Computed values

Al3Se4 (aluminum selenide) in P-43m, cubic / r²SCAN+rVV10 / smallest eigenvalue of the plasma frequency tensor: 3.95 eV / second-largest principal plasma energy ħω_p as a fraction of the largest: 1 / solar absorptance of a flat surface: 51 % / daylight transmittance at a film thickness of 10 nm: 94 % / plasmonic quality factor −ε_1/ε_2 at 633 nm: 0.00 / reflectance at 633 nm: 1 %
La5CoGa2 intermetallic in Pbam, orthorhombic / linear response in r²SCAN / total EPC strength: 1.04
CuHgSeI in Pna2_1, orthorhombic / r2SCAN / r2SCAN high-frequency relative permittivity: 8.07
Ba4Nb3O10 (barium niobium oxide) in I4/mmm, tetragonal / G0W0@r²SCAN / quasiparticle band narrowing at the Fermi energy (G₀W₀ on top of r²SCAN): 5 % / r2SCAN+G0W0 occupied QP bandwidth: 1.20 eV / Fermi-level renormalisation factor Z from single-shot GW on r²SCAN: 0.616
Zr4RhSi (zirconium rhodium silicide) in I422, tetragonal / phonons alone in PBEsol, at 300 K / electron mean free path λ (300 K): 2.5 nm
ordered Mg0.8Zn0.2Se in P2_1, monoclinic, temperature: 300, grain: 20, mass of: Zn, mass: 24.3 / Boltzmann equation in the hybrid HSE06, with Zn's mass set to 24.3 / mean LTC at 300 K and 20 nm grain size from BTE calculations with the HSE06 hybrid functional after changing one element's atomic mass: 3.83 W/m·K
CaZnOSe in P6_3mc, hexagonal, (20-21) slab / r2SCAN (remark: may be polar) / surface formation energy: 0.7 J m-2
Hf2Sb3Te in Cm, monoclinic / r²SCAN+rVV10 / magnetization M: 0.0 μB/atom
GdCr3(BO3)4 in R32, rhombohedral / r²SCAN+U / formation energy: -2.8 eV atom⁻¹
Ti3Mo3B4 in Amm2 / r2SCAN / volume: 11 Å³ per atom
KLaTe2 in R-3m / r2SCAN / formation energy: -1.8 eV atom⁻¹
Y3VO6 in R-3 / Boltzmann equation in the hybrid HSE06 / fractional contribution of the wave-like channel to κ_ph at T = 300 K (BTE, HSE06 force constants): 6.40 % / mean relative phonon linewidth at 300 K (HSE06): 1.8 %
Zr3Ni3Sb4 (zirconium nickel antimonide) in I-43d, cubic / r²SCAN+rVV10 / volume: 19 Å³ per atom [measured: volume = 18.60 Å³/atom (295 K, diffraction)]
ScZr6N8 (scandium zirconium nitride) in Fm-3m, cubic / r2SCAN / magnetization M: 0.0 μB/atom
BeCdSn2As4 in I-4 / r²SCAN+rVV10 / magnetization M: 0.0 μB/atom
KSc(SO4)2 in C2/m / r²SCAN+rVV10 / B_0: 35 GPa
YRh3As2 in Pmmn / r2SCAN / density: 9.09 g/cm^3 / decomposition energy (negative if stable): 0 meV per atom / cohesion energy: 5.30 eV atom⁻¹ / DOS at the Fermi level: 0.68 per eV per atom
Pr3GaTe2 (praseodymium gallium telluride) in Fddd, orthorhombic / r²SCAN+rVV10 / B_0: 58 GPa
Sc5NiPb3 intermetallic in P6_3/mcm, hexagonal / r2SCAN / formation energy: -0.6 eV atom⁻¹
CuMg2AlSe4 (copper magnesium aluminum selenide) in I-42m, tetragonal / r²SCAN+rVV10 / volume: 24 Å³ per atom
LiYMgWO6 in P2_1, monoclinic / PBE0 / calculated bandgap energy: 6.0 eV
LN-type ZnTiO3 / r2SCAN / lattice thermal conductivity along the most conductive direction at 300 K (BTE, r2SCAN): 5.65 W/m·K
TeF6 in Pnma, orthorhombic, (010) slab / r²SCAN+rVV10 / surface formation energy: 0.1 J m-2
TaPd5 intermetallic in Cmmm, orthorhombic, (151) slab / r2SCAN / work function Φ: 4.7 eV